DFT results

Formula, Symmetry, Case, Method, Remark, Calculated bandgap energy [eV], measured
Ge2N2O, Cmc21, +3.38% shear strain between [100] and [010], HSE06 hybrid DFT, -, 4.52, -
ScNi2Sb, #225, -, r2SCAN meta-GGA, -, 0.00, -
ordered InGaSn0.5Ge0.5Se3, #38, +1.5% equibiaxial strain in (001), HSE12s, -, 0.00, -
GeO2, C2/m, -0.5% uniaxial strain along [001], HSE06 hybrid DFT, -, 5.61, "unstrained GeO2 (rutile, P42/mnm): band gap 4.68 eV (10 K, optical absorption)"
InGa5AsSb5, #156, uniaxial strain ∥ [0001]: -1.2%, PBEsol0, -, 1.10, -
Pd2GaPb3, #42, -, optB88-vdW, -, 0.00, -
Mn2ZnC, R-3m, -, optB86b-vdW, -, 0.00, -
Ca2CN2H2, #164, -, HSE06 hybrid DFT, -, 4.06, -
Co2CuAl4, #12, -, DFT-LDA, -, 0.00, -
Cs2ThI6, #225, -, DFT (PBEsol), -, 2.94, -
Mo7Co6, #166, uniaxial strain ∥ [1-100]: +3%, r2SCAN meta-GGA, -, 0.00, -
Cd2HgSSe2, #164, -, HSE12s, -, 0.00, -
K6H4ClF, #12, -, HSE06 hybrid DFT, -, 4.61, -
PbZrO3 (lead zirconate), #167, -, HSE06 hybrid DFT, -, 3.80, -
TiCo2Sn, #123, "+1% biaxial strain in (001), no Poisson relaxation", HSE06 hybrid DFT, doubtful, 0.00, -
Lu2Zn3Si, #69, -, HISS, -, 0.00, -
S, P3221, "+4.5% biaxial strain in the (11-20) plane, other dimensions held", B3LYP, -, 3.19, "unstrained S (orthorhombic, Fddd): band gap 2.6 eV"
AlSe, P63mc, on the lattice of GaSe, RS-DDH, -, 1.89, -
In5N2P2Sb, R3m, at 1 GPa, BEEF-vdW, -, 0.00, -
Bi2TaSbO8, #13, -, revTPSS, -, 2.62, -
Sr2AlNbO6, P4/mmm, +1% uniaxial strain along [001], r2SCAN meta-GGA, -, 0.82, -
Ga2B3N5, #8, -0.75% equibiaxial strain in (010), GW (G₀W₀@r2SCAN), -, 4.38, -
InHOSe, #11, -, HSE06 hybrid DFT, -, 1.77, -
CsRbMnF5, Pmmm, -, r2SCAN meta-GGA, -, 0.68, -
C6H2B2Cl2O4, P-1, at 6 GPa, HSE06+D3, -, 3.86, -
ordered Cu2Cd0.5Hg0.5Br4, #38, -, GFN1-xTB (tight binding), -, 2.68, -
Ce2Li2O2TeS, #74, -, SOGGA, -, 0.00, -
Eu2H3I, P-3m1, -, PBEsol+U, -, 0.51, -
Ag9Li, #83, in the unit cell of Ag9Cu, DFT (PBEsol), -, 0.00, -
AcAgSeO6, #149, -, DFT (PBEsol), -, 0.00, -
CuFeBi, #129, -, r2SCAN meta-GGA, -, 0.00, -
LiIrSi2O6, #146, -, SOGGA, -, 2.59, -